## CsRb3Sr2Ca2As4 (space group Fmm2)
r2SCAN results
remark: without LO-TO splitting
highest phonon wavenumber at q = 0 (without LO–TO splitting): 206 1/cm

## AgBS2 (space group C2/c), under biaxial strain of -3% in the (001) plane
HSE06+D3 results
remark: without LO-TO splitting
highest phonon wavenumber at q = 0 (without LO–TO splitting): 857 1/cm

## W2SeS2Te (space group Cm), +1% uniaxial strain along [001], other dimensions held
rVV10 results
remark: without LO-TO splitting
highest phonon wavenumber at q = 0 (without LO–TO splitting): 389 1/cm

## H3S2 (space group P1)
HSE06+D3 results
remark: without LO-TO splitting
highest phonon wavenumber at q = 0 (without LO–TO splitting): 2724 1/cm

## BiSbTe3 (space group P21/m)
HSE06 results
remark: without LO-TO splitting
highest phonon wavenumber at q = 0 (without LO–TO splitting): 169 1/cm
experiment: BiSbTe3 (alloy, R-3m): highest zone-centre phonon 155.5 cm⁻¹ (Raman)

## Ti4W5 intermetallic (space group P-3m1)
HSE06 results
remark: without LO-TO splitting
highest phonon wavenumber at q = 0 (without LO–TO splitting): 260 1/cm

## Na3YP2O8 (space group C2/m)
SevenNet-0+D3(BJ) (machine-learned potential) results
remark: without LO-TO splitting
highest phonon wavenumber at q = 0 (without LO–TO splitting): 1107 1/cm

## B2 IrAl (space group Pm-3m), +1.5% biaxial strain in the (110) plane
MACE-MPA-0 (machine-learned potential) results
remark: without LO-TO splitting
highest phonon wavenumber at q = 0 (without LO–TO splitting): 260 1/cm

## Cs2IrClBr5 (space group I4mm)
PET-OMat-S (machine-learned potential) results
remark: without LO-TO splitting
highest phonon wavenumber at q = 0 (without LO–TO splitting): 287 1/cm

## Ir5Pt3 (space group P4/mmm), at 7.5 GPa
PET-MAD-S 1.6 (machine-learned potential) results
remark: without LO-TO splitting
highest phonon wavenumber at q = 0 (without LO–TO splitting): 215 1/cm

## CuAl intermetallic (space group P6/mmm)
HSE06 results
remark: without LO-TO splitting
highest phonon wavenumber at q = 0 (without LO–TO splitting): 344 1/cm

## cesium sodium thallium fluoride Cs2NaTlF6 (space group Fm-3m)
r2SCAN results
remark: without LO-TO splitting
highest phonon wavenumber at q = 0 (without LO–TO splitting): 456 1/cm

## HfAuCoZn (space group F-43m)
HSE06 results
remark: not the ground state; without LO-TO splitting
highest phonon wavenumber at q = 0 (without LO–TO splitting): 175 1/cm

## ordered In1.25Ga0.25Al0.5O3 (space group P1)
PBEsol results
remark: without LO-TO splitting
highest phonon wavenumber at q = 0 (without LO–TO splitting): 690 1/cm

## ordered Sr0.5Ca0.5O (space group P4/mmm), P = 6 GPa
PBEsol results
remark: without LO-TO splitting
highest phonon wavenumber at q = 0 (without LO–TO splitting): 403 1/cm

## LaRu2 intermetallic (space group Fd-3m), cell parameters taken from LaCo2
r2SCAN results
remark: without LO-TO splitting
highest phonon wavenumber at q = 0 (without LO–TO splitting): 320 1/cm

## C15 HfCr2
MACE-MPA-0 (machine-learned potential) results
remark: without LO-TO splitting
highest phonon wavenumber at q = 0 (without LO–TO splitting): 332 1/cm

## ScSbSe3 (space group P21/m)
PBEsol results
remark: without LO-TO splitting
highest phonon wavenumber at q = 0 (without LO–TO splitting): 273 1/cm

## ScAgCd2 (space group Fm-3m), -0.8% biaxial strain in the (111) plane
SevenNet-l3i5 (machine-learned potential) results
remark: without LO-TO splitting
highest phonon wavenumber at q = 0 (without LO–TO splitting): 163 1/cm

## In2Al4P5As (space group P3m1), on the lattice of Ga2Al4P5As
PBEsol results
remark: without LO-TO splitting
highest phonon wavenumber at q = 0 (without LO–TO splitting): 497 1/cm

## beryllium zinc selenide BeZn2Se3 (space group Imm2)
BLYP+U results
remark: without LO-TO splitting
highest phonon wavenumber at q = 0 (without LO–TO splitting): 443 1/cm
experiment: BeZn2Se3 (alloy, F-43m): highest zone-centre phonon 466 cm⁻¹ (Raman backscattering)

## yttrium iridium silicide YIrSi3 (space group I4mm)
rev-vdW-DF2 results
remark: without LO-TO splitting
highest phonon wavenumber at q = 0 (without LO–TO splitting): 416 1/cm

## HP1-SiS2 (space group P21/c), at 2 GPa
LDA results
remark: without LO-TO splitting
highest phonon wavenumber at q = 0 (without LO–TO splitting): 597 1/cm
experiment: SiS2 (bulk chain structure of edge-sharing tetrahedra, Ibam) at ambient pressure: highest zone-centre phonon 630 cm⁻¹ (Raman)

## tritin tetraoxide (Sn3O4) (space group P21/c), under biaxial strain of +3.6% in the (100) plane
rVV10 results
remark: without LO-TO splitting
highest phonon wavenumber at q = 0 (without LO–TO splitting): 603 1/cm
experiment: Sn3O4 (monoclinic, P21/c): highest zone-centre phonon 700 cm⁻¹ (film, 295 K, Raman)

## CoBi2O6 (space group P-31m)
PET-OMat-S (machine-learned potential) results
remark: without LO-TO splitting
highest phonon wavenumber at q = 0 (without LO–TO splitting): 526 1/cm

## ordered W0.5Mo0.5S1.75Se0.25 (space group P3m1)
GFN1-xTB (tight binding) results
remark: doubtful: it relaxed to a cell whose proportions differ from the given one's by over 8%; without LO-TO splitting
highest phonon wavenumber at q = 0 (without LO–TO splitting): 444 1/cm

## ordered Mg0.75Zn0.25S0.75Te0.25 (space group R3m)
HSE06 results
remark: without LO-TO splitting
highest phonon wavenumber at q = 0 (without LO–TO splitting): 332 1/cm

## Mg4CuGa (space group I422)
PET-OMat-S (machine-learned potential) results
remark: without LO-TO splitting
highest phonon wavenumber at q = 0 (without LO–TO splitting): 256 1/cm

## PtIn2 intermetallic (space group Fm-3m)
LDA results
remark: without LO-TO splitting
highest phonon wavenumber at q = 0 (without LO–TO splitting): 145 1/cm

## ordered CuHgGaTe0.5S2.5 (space group P1), cell parameters taken from Cu2Hg2In2TeS5
r2SCAN results
remark: without LO-TO splitting
highest phonon wavenumber at q = 0 (without LO–TO splitting): 308 1/cm

## titanium(IV) oxide-II, +1.2% axial strain in the [010] direction
PBEsol results
remark: without LO-TO splitting
highest phonon wavenumber at q = 0 (without LO–TO splitting): 804 1/cm
experiment: unstrained TiO2 (P42/mnm): highest zone-centre phonon 828 cm⁻¹ (300 K, polarised Raman)

## L12-ordered Fe3Pt, under biaxial strain of -1.2% in the (110) plane
HSE06 results
remark: without LO-TO splitting
highest phonon wavenumber at q = 0 (without LO–TO splitting): 270 1/cm